First-principles data

Within GGA-PBE, SnWO5 (#38) is found to have a volume of 14.5 Å³/atom.
Ga2AlP3 (#119) (+1% strain applied along the [100] axis) was studied in GFN1-xTB (tight binding), where its volume equals 22.2 Å³/atom.
Within GGA-PBE, Sn2CGe (Pmm2) is found to have a volume of 22.7 Å³/atom.
LiPbSi (#194) was studied in MACE-MPA-0 (machine-learned potential), where its volume equals 21.7 Å³/atom.
Within PET-OMAD-S (machine-learned potential), InGaN2 (#115) (+1% strain applied along the [110] axis) is found to have a volume of 13.4 Å³/atom.
Within GGA-PBEsol, MgSiO3 (R3c) is found to have a volume of 8.6 Å³/atom. Measurements on MgSiO3 (Pbca) find a volume of 10.40 Å³/atom (diffraction).
Ba (#225) was studied in GGA-PBE, where its volume equals 54.3 Å³/atom. In experiments on Ba (Im-3m), the volume is 63.44 Å³/atom (300 K, diffraction).
Within MACE-MPA-0 (machine-learned potential), Ba2TiTaO6 (#123) is found to have a volume of 13.8 Å³/atom.
Within SevenNet-l3i5 (machine-learned potential), Pt2Pd2GeSi (Cm) (remark: doubtful) is found to have a volume of 16.4 Å³/atom.
YCoGa5 (#123) was studied in PET-OMat-S (machine-learned potential), where its volume equals 17.5 Å³/atom.
Within PET-OMAD-S (machine-learned potential), LuAg2 (#139) is found to have a volume of 19.7 Å³/atom.
wurtzite BeTe (#186) was studied in AM05, where its volume equals 22.2 Å³/atom.
TaNbW5Mo (#160) (ε_biax = -0.8% in the (0001) plane) was studied in SevenNet-l3i5 (machine-learned potential), where its volume equals 16.4 Å³/atom.
Nb was studied in DFT-LDA, where its volume equals 17.0 Å³/atom. In the lab, Nb (Im-3m) shows a volume of 18.07 Å³/atom (diffraction).
Within GGA-PBEsol, BaYCuCoO5 (P4mm) (+3% uniaxial strain along [100]) is found to have a volume of 12.1 Å³/atom.
Within GGA-PBEsol, 2H-BaMnO3 (#194) (at 3 GPa) (remark: not the ground state) is found to have a volume of 13.1 Å³/atom. As measured, BaMnO3 (P63/mmc) at ambient pressure has a volume of 13.54 Å³/atom (diffraction).
Sm2Cr2Fe15 (#166) was studied in GGA-PBE, where its volume equals 13.2 Å³/atom.
Within rev-vdW-DF2, MgGeO3 (#160) is found to have a volume of 12.7 Å³/atom. Measurements on MgGeO3 (C2/c) find a volume of 10.88 Å³/atom (293 K, diffraction).
Within SevenNet-l3i5 (machine-learned potential), Ca2In3As3 (P4mm) (+1% uniaxial strain along [110]) is found to have a volume of 26.0 Å³/atom.
Within GFN1-xTB (tight binding), GeSi2N4 (#6) (ε_biax = +1.5% in the (001) plane) is found to have a volume of 12.0 Å³/atom.
In4P3As (#38) was studied in GFN1-xTB (tight binding), where its volume equals 26.9 Å³/atom.
Within PET-MAD-S 1.6 (machine-learned potential), Ga2BAsSb2 (#119) is found to have a volume of 19.5 Å³/atom.
ScVInC (#187) was studied in GGA-PBEsol, where its volume equals 15.0 Å³/atom.
Within r2SCAN meta-GGA, Mg4SeTe3 (#121) is found to have a volume of 31.7 Å³/atom.